Calculated properties

tetragonal OSSr$_{2}$ in P4/mmm / DFT (PBE) / atomic volume 23.4 Å^3/atom
zinc-blende indium(III) phosphide in F-43m / WC / atomic volume 25.3 Å^3/atom; vs expt.: volume 25.41 Å³/atom (diffraction)
rock-salt NaBr in Fm-3m / DFT-LDA / atomic volume 24.3 Å^3/atom; vs expt.: volume 26.65 Å³/atom (305 K, diffraction)
tetragonal AlGa$_{2}$InP$_{4}$ in I-42m / DFT (PBEsol) / atomic volume 21.4 Å^3/atom